When skutterudite cobalt triantimonide is calculated with DFT (r2SCAN), the lattice constant a is 9.061 Å. As measured, CoSb3 (Im-3) has a = 9.039 Å (skutterudite, 298 K). We ran BEEF-vdW on NiWO4 (P2/c) (remark: in its own antiferromagnetic order) and found that its net moment is 0.0 μB/atom. We ran BEEF-vdW on monoclinic Bi3O4Cl (C2/c) and found that its volume is 20 Å³/atom. When it is measured, the volume is 18.66 Å³/atom (293 K, diffraction). When carlinite (thallium(I) sulfide) is calculated with vdW-DF3-opt2, the calculated band gap is 0.9 eV. Measurements on Tl2S (R3) find a band gap of 1.12 eV (anti-CdI2-type superstructure, optical absorption).